Simulation summary

compound & symmetry & system & theory & remark & result & experiment \\
\hline
InAsCrO₆ & P312, No. 149 & - & PW91 & - & magnetic moment 0.22 Bohr magnetons per atom & - \\
RuTiO₄ & P4̄2₁m, No. 113 & (100) slab, 9.3 Å thick film & PBEsol & - & calculated bandgap energy 0.00 eV & - \\
ordered Mg₀.₂Zn₀.₈O & I4/mmm, No. 139 & (110) slab, 6.4 Å thick film & r2SCAN+D3(BJ)-ATM & - & E_vac − E_CBM 3.41 eV & Mg0.2Zn0.8O (P63mc): electron affinity 3.7 eV (film, UPS and UV-vis Tauc gap) \\
ordered Ge₁.₅Si₁.₅N₄ & Pm, No. 6 & point defect S(N) (site 3 of 8), substitution level 1/16 & PBEsol & - & a 7.818 angstrom; lattice constant b 3.078 angstrom; c lattice constant 7.864 angstrom; doped-site bond distance d_avg, averaged over the 3 nearest neighbours 2.164 angstrom; ΔV_atom/V_atom 4.625 % & - \\
CdZnS2 & R3m & (11-20) surface, 6.0 Å film & HSE06@PBE & - & VBM depth below vacuum 6.70 eV & - \\
ordered Si₀.₅Ge₀.₅ & Pmma, No. 51 & (100) slab, slab thickness 11.9 Å, H-passivated & PBE & - & calculated bandgap energy 1.01 eV & Si0.5Ge0.5 (alloy, amorphous): optical gap 1.45 eV (film, hydrogenated a-Si,Ge:H, about 50 at.% Ge, glow discharge, Tauc plot) \\
MoNbAs₂ & Imm2, No. 44 & (100) slab, 10.0 Å thick film & LDA & - & surface formation energy 2.33 J/m2 & - \\
In₂GaSc₃N₆ & Pm, No. 6 & - & LDA & doubtful: it includes the strain energy of another functional's geometry & Sc₂InN₃–Ga₂InN₃ mixing energy (P21/m endmembers as reference) 7.220 meV atom⁻¹ & - \\
Au2O3 & Fdd2 & (010) surface, 6.4 Å film & PBEsol & - & VBM depth below vacuum 6.54 eV & - \\
SnSiGe2 & P-4m2 & neutral O interstitial, 32-atom cell & PBE & - & maximum atomic displacement in the host lattice 0.580 angstrom & - \\
Sr3MgIrO6 & R-3c & - & r2SCAN & doubtful & density of states N(E) averaged over approximately EF ± 0.4 eV 0.312 states/eV per atom; degree of spin polarisation around EF -73.13 % & - \\
ordered AlP₀.₅As₀.₅ & R3m, No. 160 & point defect S(As), +1.2% equibiaxial strain in (0001) ∥ cubic {111}, replacing 1 in every 7 & PBE & - & energy of substitution 0.15 eV & - \\
SnHf₃Se₈ & - & sheet & PBEsol & - & mean nearest-neighbor separation 2.665 angstrom; thickness d from the bottommost to the topmost atom 3.165 angstrom; a 7.488 angstrom; average nearest-neighbor distance around Sn (CN = 6) 2.718 angstrom; average nearest-neighbor distance around Hf (CN = 6) 2.661 angstrom & - \\
rock-salt MgSe & Fm3̄m, No. 225 & neutral point defect Oᵢ, 32-atom supercell & PBEsol & - & maximum atomic displacement in the host lattice 0.752 angstrom & - \\
NbTaLi₂O₆ & R3, No. 146 & - & HSE06@PBE & - & calculated width of the largest electronic gap close to EF 5.503 eV; calculated HOMO-LUMO energy gap ΔEHL 5.503 eV & - \\
Zn2AsBr & R3m & (11-20) surface, 6.1 Å film & HSE06 & - & calculated bandgap energy 2.32 eV & - \\
NbReSi & P-62m & (10-10) surface, 11.9 Å film & PBE & - & mean nearest-neighbor separation 2.525 angstrom; z_max − z_min of the slab's atomic positions 10.29 angstrom; minimum interatomic distance 2.367 angstrom & - \\
Ti₂BC & P2₁/m, No. 11 & (100) slab, 4.4 Å thick film & r2SCAN+rVV10 & - & density of states N(E) averaged over approximately EF ± 0.2 eV 0.495 states/eV per atom & - \\
Zr₂CSi & Pmc2₁, No. 26 & neutral point defect C(Si), pure-element reservoirs, 32-atom supercell & PBE & doubtful: it includes the strain energy of another functional's geometry & formation energy E_f 0.67 eV & - \\
Si₂COS & Cc, No. 9 & - & PBEsol & - & ΔEf -0.87 eV/atom & - \\
AlCu & P-6m2 & - & PET-MAD-S 1.6 (machine-learned potential) & - & cell volume per atom 13.3 Å³/atom & AlCu (C2/m): volume 14.03 Å³/atom (diffraction) \\
AlIn₄As₂Sb₃ & Cm, No. 8 & (010) slab, 8.9 Å thick film & PBEsol & - & surface formation energy 0.48 J/m2 & - \\
ordered Hf₀.₅Ti₀.₅Si & P2₁/m, No. 11 & (010) slab, 5.6 Å thick film & PBEsol & doubtful: it includes the strain energy of another functional's geometry & surface formation energy 2.09 J/m2 & - \\
SnCuAg₂ & P2₁/m, No. 11 & point defect Pb(Ag) (11-fold site), ε_biaxial = -1.2%, strain plane (001) in the ordered-cell basis, Pb doping level 12.5% & PBE & - & a 4.900 angstrom; lattice constant b 4.604 angstrom; c lattice constant 6.742 angstrom; doped-site bond distance d_avg, averaged over the 11 nearest neighbours 3.110 angstrom; ΔV_atom/V_atom 6.571 % & - \\
Li3Sb & Fm-3m & (110) surface, 9.3 Å film & HSEsol & - & E_vac − E_CBM 2.71 eV & Li3Sb (hexagonal, P63/mmc): electron affinity 2.9 eV (n-type) \\
AlBAs₂ & P4̄m2, No. 115 & - & PBEsol & - & a 3.651 angstrom; c lattice constant 16.14 angstrom & - \\
BiNaSe₂ & R3m, No. 160 & (112̄0) slab, 9.8 Å thick film & PBEsol & - & mean nearest-neighbor separation 2.708 angstrom; z_max − z_min of the slab's atomic positions 8.242 angstrom; minimum interatomic distance 2.543 angstrom & - \\
ilmenite NbLiO₃ & - & neutral point defect V(Li), 40-atom supercell & PBEsol & - & net spin magnetic moment per cell 0.999 μB; largest atomic spin magnetic moment 0.062 μB & - \\
InGaSSe & P3m1 & - & PBE+D3 & - & ΔEf -0.60 eV/atom & - \\
Sn₃S₅Se & R3, No. 146 & sheet, 1 layer thick & PBE+D3(BJ) & - & ΔEf -0.42 eV/atom & - \\
SnSi2C3 & I-4m2 & - & PBEsol & - & a 3.232 angstrom; c lattice constant 13.82 angstrom & - \\
MnCdSe₂ & R3m, No. 160 & (112̄0) slab, 8.6 Å thick film & PBE & - & E_vac − E_CBM 4.36 eV & - \\